D022 NbPd3 (I4/mmm), -1.5% biaxial strain in the (110) plane, other dimensions held by HSE06 => theoretical band gap 0.00 eV
ordered Bi2Te1.5S1.5 (Pmn2_1), strained +0.75% in shear between [010] and [100] by DD-r2SCANH => theoretical band gap 1.21 eV [observed: unstrained Bi2Te1.5S1.5 (alloy, R-3m): band gap = 0.2 eV (ARPES at 10-80 K)]
CsGaS2 (R-3m) by DD-PBE0 => theoretical band gap 2.62 eV
La2C2SO (Cm) by HSE06 => theoretical band gap 3.27 eV